rock-salt SnTe [Fm-3m] by PBE -> atomic volume 32.7 Å^3/atom; vs observed: volume = 31.45 Å³/atom (diffraction)
PtPdSi [Amm2], -0.8% biaxial strain in the (001) plane by PBEsol -> atomic volume 14.1 Å^3/atom
Mg3FeSi2O8 [Pmc21], +1.5% uniaxial strain along [010] by SevenNet-0 (machine-learned potential) -> atomic volume 11.0 Å^3/atom
cubic Rb$_{3}$Bi, +0.75% uniaxial strain along [111] by SCAN -> atomic volume 45.4 Å^3/atom
tungstic oxide [Pm-3m] by WC -> atomic volume 13.7 Å^3/atom; vs observed: WO3 (P21/c): volume = 13.24 Å³/atom (diffraction)
Sn$_{3}$GeSi$_{2}$N$_{8}$ [Pm], +1% biaxial strain in the (100) plane by SevenNet-l3i5+D3(BJ) (machine-learned potential) -> atomic volume 13.9 Å^3/atom
TiCuSb [P6$_{3}$/mmc] by SevenNet-l3i5 (machine-learned potential) -> atomic volume 16.9 Å^3/atom
SnSi7C8 [P3m1] by SevenNet-l3i5 (machine-learned potential) -> atomic volume 11.2 Å^3/atom
GaB$_{2}$N$_{3}$ [P3m1] by r2SCAN -> atomic volume 7.7 Å^3/atom
calcite calcium carbonate by r2SCAN -> atomic volume 12.3 Å^3/atom; vs observed: volume = 12.26 Å³/atom (diffraction)
BAl$_{2}$N$_{3}$ [P3m1], at 3 GPa by WC -> atomic volume 8.9 Å^3/atom
Ge$_{2}$Si [C2/m], at 8 GPa by PBE -> atomic volume 20.7 Å^3/atom